Calculations on monoclinic Rb2TlGaSe6 (space group Cm) (keeping the K2TlGaSe6 lattice) with HISS yield a computed minimum direct energy gap of 0.960 eV. With HSE, we obtain for monoclinic Sc2S3 (space group C2/m) a computed minimum direct energy gap of 2.538 eV. In experiments on Sc2S3 (Fddd), the band gap is 2.78 eV. With GGA-PBEsol, we obtain for wurtzite CdTe (space group P63mc) (at 4 gigapascals) a computed minimum direct energy gap of 0.925 eV. In the lab, CdTe (wurtzite, P63mc) shows a band gap of 1.53 eV (nanostructure, micro-photoluminescence). Calculations on trigonal KLiBe2As2 (space group P-3m1) (keeping the KLiBe2P2 lattice) with MS0 yield a computed minimum direct energy gap of 2.000 eV. Calculations on Mg3SSe2 (space group Immm) with DD-RSH-CAM yield a computed minimum direct energy gap of 3.183 eV. With LC-ωPBE, we obtain for cubic Rb2Pt (space group Fm-3m) a computed minimum direct energy gap of 6.257 eV. Calculations on rhombohedral Pb2TeI2 (space group R-3m) with HSE yield a computed minimum direct energy gap of 2.011 eV. With mTASK, we obtain for rhombohedral Pb4CdSTe4 (space group R3m) (strained +3.6% in shear between [11-20] and [1-100]) a computed minimum direct energy gap of 1.705 eV. Calculations on orthorhombic B5NAs4 (space group Imm2) with HSE yield a computed minimum direct energy gap of 1.250 eV and an orientationally averaged effective hole mass (harmonic average) of 0.242 mₑ. Calculations on monoclinic ZrSe2I2 (space group C2/m) ((001) plane strained biaxially by +1%) with evGW@r2SCAN yield a computed minimum direct energy gap of 2.637 eV. With WC, we obtain for t-HfO2 ((001) plane strained biaxially by -3.6%, remaining dimensions unchanged) a computed minimum direct energy gap of 4.786 eV. As measured, unstrained HfO2 (phase not stated) has a smallest direct gap of 5.9 eV. Calculations on double perovskite Ba2LuSbO6 with HSE yield a computed minimum direct energy gap of 5.405 eV.